First-principles data

At the GGA-PBE level, Cu₂OSe (P6̄m2) shows a volume of 13.2 Å³/atom.
At the DFT-LDA level, PSe (P3̄m1) (+0.75% [112̄0] uniaxial strain) shows a volume of 19.0 Å³/atom.
According to GGA-PBEsol, Sb2WO6 (Aea2) (+1% biaxial strain in the (010) plane) has a volume of 13.6 Å³/atom. When unstrained Sb2WO6 (P-1) is measured, the volume is 14.04 Å³/atom (295 K, diffraction).
According to revPBE+D3(BJ), Ga2S3 (R-3c) has a volume of 17.8 Å³/atom. As measured, Ga2S3 (Cc) has a volume of 21.34 Å³/atom (294 K, diffraction).
At the GGA-PBE level, Si7C4Ge3 (R3m) (-2.25% biaxial strain in the (0001) plane) shows a volume of 13.7 Å³/atom.
At the GGA-PBEsol level, ordered Mg₂Sn₀.₅Si₀.₅O₄ (P2/m) shows a volume of 10.1 Å³/atom.
At the SevenNet-l3i5 (machine-learned potential) level, Li₃NbTe₃S (R3m) shows a volume of 32.7 Å³/atom.
At the GGA-PBE level, ordered Zr₀.₅Ti₀.₅Ge (Pmma) ((001) plane strained biaxially by +2%) shows a volume of 18.0 Å³/atom.
According to vdW-DF2, rocksalt lanthanum antimonide ((001) plane strained biaxially by -2%) has a volume of 36.9 Å³/atom. Experiment gives unstrained LaSb (Fm-3m) a volume of 34.17 Å³/atom (diffraction).
At the r²SCAN level, Y₂Al₃N₅ (Immm) shows a volume of 11.1 Å³/atom.
At the GGA-PBE level, GeS (germanium monosulfide) (R3m) shows a volume of 21.1 Å³/atom. Experiment gives GeS (Pnma) a volume of 20.48 Å³/atom (diffraction).
According to GGA-PBE, MnZn (Pm3̄m) (remark: not the ground state) has a volume of 13.4 Å³/atom. Measurements on it find a volume of 14.47 Å³/atom (diffraction).
According to PET-MAD-S 1.6 (machine-learned potential), Hf₂CN (P4/mmm) ((001) plane strained biaxially by -0.8%) has a volume of 11.9 Å³/atom.
According to PET-OMat-S (machine-learned potential), Ti₃Ni₃Al₂ (Pm) (-2% [001] uniaxial strain) has a volume of 13.7 Å³/atom.
At the DFT-LDA level, C (Fd-3m) shows a volume of 5.6 Å³/atom. As measured, it has a volume of 5.67 Å³/atom (313 K, diffraction).
At the WC level, Li6CoMnN4 (I222) (-1.5% biaxial strain in the (001) plane) (remark: doubtful) shows a volume of 8.6 Å³/atom.
At the GGA-PBE level, SnGe₂ (I4/mmm) shows a volume of 22.0 Å³/atom.
According to GGA-PBEsol, MnFePtNi (P4mm) (-0.8% biaxial strain in the (110) plane) has a volume of 12.5 Å³/atom.
At the GGA-PBEsol level, B2 MgAu shows a volume of 17.3 Å³/atom. In the lab, it shows a volume of 17.48 Å³/atom (diffraction).
At the GGA-PBEsol level, ordered Ge₀.₅Si₀.₅O₂ (Cmmm) (+1% [001] uniaxial strain) shows a volume of 8.7 Å³/atom.
According to GGA-PBE, K₅LiF₆ (P3̄m1) has a volume of 17.9 Å³/atom.
According to GGA-PBEsol, Rh (rhodium metal) (Fm3̄m) (12 GPa) has a volume of 13.0 Å³/atom. In experiments on Rh (Fm-3m) at ambient pressure, the volume is 13.75 Å³/atom (diffraction).
At the GGA-PBEsol level, LiNbS₂ (P6̄m2) shows a volume of 15.6 Å³/atom. As measured, LiNbS2 (P63/mmc) has a volume of 15.49 Å³/atom (diffraction).
According to r²SCAN, Co₂Pd₃Si₁₀ (I4/mmm) ((001) plane strained biaxially by -0.8%) has a volume of 14.3 Å³/atom.